formula  space group  theory  average linear CTE at 300 K (r2SCAN) [ppm/K]  mean αL (r²SCAN, 300–1000 K) [ppm/K]  r2SCAN Grüneisen parameter γ at 300 K  thermal pressure coefficient αK_T at 300 K calculated with r²SCAN [MPa/K]  lab value
CoSe  F-43m  r2SCAN, quasi-harmonic to first order  6.4  7.1  0.64  1.17  -
h-BN-type MgO  -  r2SCAN, quasi-harmonic to first order  8.4  10.6  1.22  3.32  MgO (Fm-3m): linear thermal expansion coefficient 11.2 10⁻⁶/K (powder, 300 K, X-ray diffraction), Grüneisen parameter 1.52 (295 K, from measured expansion)
trigonal Zn6Mn5Ge3N14  P3, no. 143  r2SCAN, quasi-harmonic to first order  5.7  7.3  0.99  2.74  -
cubic CdS  F-43m, no. 216  r2SCAN, quasi-harmonic to first order  4.0  4.7  0.48  0.72  CdS (P63mc): linear thermal expansion coefficient 4.2 10⁻⁶/K (300 to 343 K), Grüneisen parameter 0.61 (298 K)
PaMnC2  P4/nmm  r2SCAN, quasi-harmonic to first order  7.2  8.5  1.74  4.75  -
cubic Ba4Re6O19  I23, no. 197  r2SCAN, quasi-harmonic to first order  5.2  6.2  0.93  2.09  -
cubic Dy5Mg24  I-43m, no. 217  r2SCAN, quasi-harmonic to first order  17.7  18.7  1.34  2.17  -
AlB2-type GdB2  -  r2SCAN, quasi-harmonic to first order  7.3  8.9  1.28  3.23  -